First-principles data

Task: estimate the DFT-PBEsol result for C1 Hg1 O1 Ti1 (P3m1).
Answer: density 7.737 g/cm³, mean distance to the nearest neighbour 1.939 Å, lattice constant a 3.412 Å, lattice constant c 5.886 Å and mean distance from the Ti site to its 4 nearest neighbours 1.986 Å

Task: estimate the DFT-PBEsol result for La1 Sm1 (R-3m).
Answer: formation energy 0.0 eV/atom

Q: What does AM05 give for a freestanding sheet of In1 Sb1 Te3 (remark: doubtful)?
A: The electron affinity is 4.4 eV.

Q: What does DFT-PBEsol give for Ir1 Si4 Ti3 (Pm)?
A: The density of states within about 0.2 eV of the Fermi level is 0.555 states/eV per atom.

Task: estimate the DFT-PBE result for Cd1 F4 Sn1 (R-3m) (remark: without LO-TO splitting).
Answer: highest zone-center phonon frequency 309 cm-1

Q: What does DFT-PBE give for Y3TaO7 (Cmcm) (+2% biaxial strain in the (001) plane) (remark: doubtful)?
A: The mean electron effective mass is 1.02 m_e.

Q: What does Stillinger-Weber (force field) give for CdS (F-43m) (on the lattice of CdSe)?
A: The bulk modulus is 45 GPa.
Measurements on unstrained CdS (hexagonal, P63mc) find a bulk modulus of 59 GPa (polycrystal, 293 K).

Q: What does DFT-PBE give for Ag1 In1 Pd1 Re1 (F-43m)?
A: The net magnetic moment is 0.6 μB/atom.

Task: estimate the HSE06@PBE result for ZrSSe (P3m1).
Answer: calculated smallest direct gap 2.329 eV

Q: What does r²SCAN+D3(BJ) give for Ga1 In1 Se1 Te1 (P63mc)?
A: The formation energy is -0.5 eV/atom.

Q: What does DFT (LDA) give for Cd1 Hg1 I4 (C2/m)?
A: The mean electron effective mass is 0.35 m_e.

Q: What does DFT (r2SCAN) give for manganese gallium nitride (Mn3GaN) (Pm-3m) (remark: doubtful: it includes the strain energy of another functional's geometry)?
A: The formation energy is -0.3 eV/atom.

Task: estimate the DFT (r2SCAN) result for Lu3 Pb1 S4 (Pm-3m).
Answer: formation energy -1.6 eV/atom

Q: What does PW91 give for Ba2 Hf1 O6 Pb1 (P4/mmm) (remark: doubtful)?
A: The hole mass (harmonic mean over directions) is 1.488 m_e.

Task: estimate the SCAN result for rhenium ditelluride (ReTe2) (R3m).
Answer: density of states at the Fermi level 0.596 states/eV per atom and mean Fermi velocity 3.374 10⁵ m/s

Task: estimate the DFT-PBEsol result for Al9 Cu2 Ni2 Ti2 (P3m1) (+3.38% shear strain between [0001] and [11-20]).
Answer: mean distance to the nearest neighbour 2.480 Å, shortest distance from Cu to its first shell of neighbours 2.409 Å and longest distance from Cu to its first shell of neighbours 3.119 Å

Q: What does PBEsol+D3(BJ) give for Cd1 Cl4 Zn1 (C2/m) (+1.5% shear strain between [010] and [001])?
A: The energy relative to the unstrained cell is 0.357 meV/atom and the shear stress is 0.348 GPa.

Task: estimate the HSE03 result for Cs1 Mo2 O8 V1 (P-3m1) (at 4 GPa).
Answer: largest spin moment on one atom 1.669 μB

Q: What does DFT-PBEsol give for TaNbP2O10 (Pm)?
A: The formation energy is -2.2 eV/atom.

Q: What does HSE06@PBE give for orthorhombic magnesium germanium nitride (+1% uniaxial strain along [010])?
A: The calculated smallest direct gap is 4.044 eV.
In experiments on MgGeN2 (Pna21), the band gap is 4.28 eV (film, optical transmittance).

Q: What does HSE06@PBE give for C2 Si1 Sn1 (P3m1)?
A: The calculated band gap is 1.9 eV.

Task: estimate the DFT-PBE result for a freestanding sheet of S1 Se1 W1 (-2% biaxial strain in its plane) (remark: doubtful).
Answer: electron affinity 4.0 eV

Task: estimate the SevenNet-0 (machine-learned potential) result for Sr2HfNbO6 (P4/mmm).
Answer: shear modulus (Hill average) 71.96 GPa, Young's modulus (Hill average) 187.9 GPa, elastic constant C11 303.5 GPa, elastic constant C12 85.74 GPa, elastic constant C13 91.12 GPa and elastic constant C33 305.0 GPa

Task: estimate the SevenNet-l3i5 (machine-learned potential) result for Cd2 S1 Se1 (P3m1) (at 1 GPa).
Answer: lowest optical phonon at the zone centre (negative if imaginary) 36.60 cm⁻¹